Computed values

With r2SCAN+U, we obtain for Mg2MoO4 (Fd-3m) a volume per atom of 11.1 Å^3/atom.

Calculations on Cu5AlO4 (P1) with r2SCAN yield a volume per atom of 10.6 Å^3/atom.

Calculations on Sr3IrO5 (C2/c) with r2SCAN yield a volume per atom of 14.7 Å^3/atom.

Calculations on HgZn4Se5 (P21) with r2SCAN+rVV10 yield a volume per atom of 23.6 Å^3/atom.

As measured, Co2As2O7 (P-1) has a volume of 11.81 Å³/atom (295 K, diffraction). With r2SCAN+U, we obtain for Co2As2O7 (P-31m) a volume per atom of 13.6 Å^3/atom.

With r2SCAN, we obtain for LaY2RhAl3Si2 (Amm2) a volume per atom of 20.3 Å^3/atom.

Calculations on Sc2TiSi (I4/mmm) with r2SCAN yield a volume per atom of 18.6 Å^3/atom.

Calculations on NiCoSnS4 (P4122) with r2SCAN+rVV10 yield a volume per atom of 17.2 Å^3/atom.

Calculations on CsCuGeS4 (P42/mnm) with r2SCAN yield a volume per atom of 32.6 Å^3/atom.

Calculations on Mn2TiO5 (Cc) with r2SCAN+U yield a volume per atom of 10.5 Å^3/atom.

Calculations on LaYMgO4 (P21/m) with r2SCAN yield a volume per atom of 13.9 Å^3/atom.

Calculations on InRuO4 (Cmmm) with r2SCAN yield a volume per atom of 11.9 Å^3/atom.

With r2SCAN, we obtain for AlF (R-3) a volume per atom of 13.0 Å^3/atom.

With r2SCAN, we obtain for Mg3Co4Ge3 (P4/mmm) a volume per atom of 15.6 Å^3/atom.

Calculations on Cs5KAsI3 (P4/nmm) with r2SCAN yield a volume per atom of 45.9 Å^3/atom.

Calculations on Sc3Si5 (Cmcm) (non-spin-polarized) with r2SCAN yield a volume per atom of 17.1 Å^3/atom.

Calculations on Zn3HfO5 (Pc) with r2SCAN yield a volume per atom of 11.5 Å^3/atom.

Experiment gives Sn (I41/amd) a volume of 27.06 Å³/atom (298 K, diffraction). With r2SCAN+U+rVV10, we obtain for simple hexagonal elemental tin (non-spin-polarized) a volume per atom of 27.0 Å^3/atom.

Calculations on Zr2RuO6 (P21/c) with r2SCAN yield a volume per atom of 11.4 Å^3/atom.

With r2SCAN, we obtain for Hf6Zr2C (C2/m) (non-spin-polarized) a volume per atom of 20.9 Å^3/atom.

With r2SCAN, we obtain for RuB3 (P-6m2) a volume per atom of 8.2 Å^3/atom.

With r2SCAN, we obtain for CaB2H8 (Ccce) a volume per atom of 8.2 Å^3/atom.

With HSE06+D3, we obtain for MnRuO3(SO4) (P-3) a volume per atom of 10.9 Å^3/atom.

Calculations on Cu2Co3O5 (Pc) with r2SCAN+U yield a volume per atom of 10.2 Å^3/atom.

With r2SCAN+rVV10, we obtain for HfSiF8 (P21) a volume per atom of 13.7 Å^3/atom.

With r2SCAN, we obtain for Sn2C (P21) a volume per atom of 29.2 Å^3/atom.

Calculations on Ag5SbPON (P-1) with r2SCAN+rVV10 yield a volume per atom of 16.7 Å^3/atom.

Calculations on CuZr2O5 (P-1) with r2SCAN yield a volume per atom of 11.3 Å^3/atom.

Calculations on LaHf4Mo2 (Cmmm) with r2SCAN yield a volume per atom of 21.8 Å^3/atom.

With r2SCAN+rVV10, we obtain for LaNbF7 (C2/c) a volume per atom of 13.1 Å^3/atom.

Calculations on LaVMn2 (R-3m) with r2SCAN yield a volume per atom of 20.2 Å^3/atom.

Calculations on CuAu-I-type Ga2SbAs with r2SCAN+rVV10 yield a volume per atom of 25.4 Å^3/atom.